Computed values

At the PET-OMat-S (machine-learned potential) level, VRu in P4/mmm shows a lowest optical-branch frequency at the BZ center (negative for an imaginary mode) of 92.57 cm^-1.

At the OFR2 level, LaIrSi3 in I4mm shows a volume of 18.0 Å³/atom. Experimentally, it has a volume of 18.04 Å³/atom (diffraction).

According to DFT (PBEsol), SnGeSeTe in R3m ((0001)-plane biaxial strain: +3%) has an energy difference ΔE with respect to the unstrained lattice of 12.23 meV atom⁻¹ and a mean biaxial stress (tension positive) of 2.405 GPa.

According to HSEsol+SOC, WHfMo2S8 in P-6m2 has a N(E) within ~0.4 eV of EF of 0.080 states/eV per atom.

At the r2SCAN meta-GGA level, Y6N3S2O in C2/m shows a N(E) within ~0.4 eV of EF of 0.265 states/eV per atom.

At the r2SCAN meta-GGA level, MgY2GeN4 in I-42m shows a D_calc of 4.574 g/cc, a ⟨dNN⟩ of 2.025 Å, a lattice parameter along the a axis of 5.057 Å, a lattice parameter c of 9.389 Å and a mean distance between the yttrium site and the 4 closest atoms of 2.236 Å.

At the r²SCAN+SOC level, AgIn2S3I in Cm shows a volume of 28.4 Å³/atom.

At the DFT (PBEsol) level, Co4ZrTaSi4 in Cmmm shows a polycrystalline longitudinal sound velocity of 6.817 km s⁻¹, a transverse acoustic velocity vT in polycrystalline form of 3.844 km s⁻¹ and a ΘD (elastic) of 544.9 K.

At the r²SCAN+D3(BJ)-ATM level, Mg2Ta2O7 in Fd-3m shows a formation energy of -2.94 eV atom⁻¹.

According to DFT (PBEsol), LuZrSbO6 in P312 has a volume of 12.9 Å³/atom.

According to CAM-B3LYP, Sr4SeTe3 in Cmmm has a volume of 36.4 Å³/atom.

At the r2SCAN meta-GGA level, hcp aluminum (ε_[0001] = +1.6%, uniaxial) (remark: without LO-TO splitting) shows a top zone-centre optical mode of 322 cm^-1.

According to DFT (PBEsol), K5CuO4 in C2/m has a formation energy of -1.00 eV atom⁻¹.

At the DFT-LDA level, L12 PdCu3 in Pm-3m shows a volume of 11.9 Å³/atom. When it is measured, the volume is 12.56 Å³/atom (diffraction).

At the r²SCAN+SOC level, Sn6Se2TeS3 in C2 shows a formation energy of -0.36 eV atom⁻¹.

At the PET-OMat-S (machine-learned potential) level, SrPd2In in P6_3/mmc (ε_[11-20] = +1%, uniaxial) shows an energy difference ΔE with respect to the unstrained lattice of 0.602 meV atom⁻¹ and a longitudinal stress in uniaxial tension (+) or compression (−) of 0.799 GPa.